{"formula": "tetragonal SrPtGeSb2", "sg": "I4mm", "xc": "PBEsol", "ω_log [meV]": 8.0, "intrinsic London penetration depth [nm]": 55, "ξ_clean [nm]": 363, "relative width of the superconducting gap distribution on the Fermi surface [%]": 60, "twice the first moment of the Eliashberg function α²F(ω) [meV²]": 80}
{"formula": "AgMgScS3", "sg": "Imm2", "xc": "r²SCAN+rVV10", "shear elastic modulus [GPa]": 39, "Young's modulus [GPa]": 100}
{"formula": "monoclinic Tl2Hg3S4", "sg": "C2", "xc": "r²SCAN+rVV10", "mean atomic volume [A^3/atom]": 26.0, "lab value": "Tl2Hg3S4 (C2/c): volume = 25.07 Å³/atom (293 K, diffraction)"}
{"formula": "LiRhTiO4", "sg": "Pm", "xc": "r²SCAN", "magnetic moment per atom [Bohr magnetons per atom]": 0.00}
{"formula": "orthorhombic NaLi3BaTe3", "sg": "Pmm2", "xc": "PBEsol", "computed VBM–CBM gap [eV]": 1.42}
{"formula": "tetragonal Ag3Hg2In3Te8", "sg": "P-4", "xc": "r²SCAN+rVV10", "mean atomic volume [A^3/atom]": 33.8}
{"formula": "Be2VO4H", "sg": "P-3m1", "xc": "r²SCAN+rVV10", "maximum local magnetic moment [μ_B]": 1.33, "Js [T]": 0.00}
{"formula": "monoclinic CaMn2O4", "sg": "P21/m", "xc": "r²SCAN+U+rVV10", "formation energy from the elements [eV per atom]": -2.42}